DFT results

ordered Hf0.25Zr0.75Si (space group Pmm2) was studied in PW91, where its theoretical electronic band gap equals 0.00 eV.
Al4InP3As2 (space group R3m) (+2.4% (0001) biaxial strain) was studied in LDA, where its theoretical electronic band gap equals 1.38 eV.
Within LDA, TiSi2O6 (space group C2) (+1.6% uniaxial strain parallel to [010]) is found to have a theoretical electronic band gap of 4.25 eV.
CaKCO3F (space group P-6m2) was studied in HSE06, where its theoretical electronic band gap equals 6.06 eV.
Within PBE, Ti2ZrHfO8 (space group Pm) is found to have a theoretical electronic band gap of 3.26 eV.
GaInS3 (space group P63/mmc) was studied in HSE06, where its theoretical electronic band gap equals 0.90 eV. Experimentally, GaInS3 (P61) has a band gap of 2.73 eV (imaging spectroscopic ellipsometry).
Within r2SCAN+rVV10, Al4NiCo3 (space group R3) is found to have a theoretical electronic band gap of 0.00 eV.
Within PBEsol, LiAgSe (space group P21) (+1.5% biaxial strain in the (001) plane, other dimensions held) is found to have a theoretical electronic band gap of 0.00 eV.
Within GW (G0W0@PBE), ordered CuCl0.5I0.5 (space group P3m1) is found to have a theoretical electronic band gap of 1.07 eV.
HfSSe (space group P3m1) (-2.4% (0001) biaxial strain) was studied in WC (remark: doubtful: the gap is so narrow that the bands may be crossed or inverted), where its theoretical electronic band gap equals 0.06 eV.
Within r2SCAN, ordered Sn0.75Ge0.25 (space group C2/m) is found to have a theoretical electronic band gap of 0.00 eV.
Within vdW-DF-cx, InB2N3 (space group Amm2) is found to have a theoretical electronic band gap of 0.00 eV.
Within PBEsol, Zr2WMoN4 (space group Cm) is found to have a theoretical electronic band gap of 0.00 eV.
Within PBE, PtNa2GeO4 (space group P-3m1) (with the lattice vectors of Na2NiGeO4) is found to have a theoretical electronic band gap of 0.00 eV.
GaCuI4 (space group I-4) (+2.25% (001) biaxial strain) was studied in HSEsol, where its theoretical electronic band gap equals 2.84 eV.
orthorhombic MgGeN2 (space group Pna21) was studied in HSE06@PBE, where its theoretical electronic band gap equals 4.09 eV. When MgGeN2 (Pna21) is measured, the band gap is 4.28 eV (film, optical transmittance).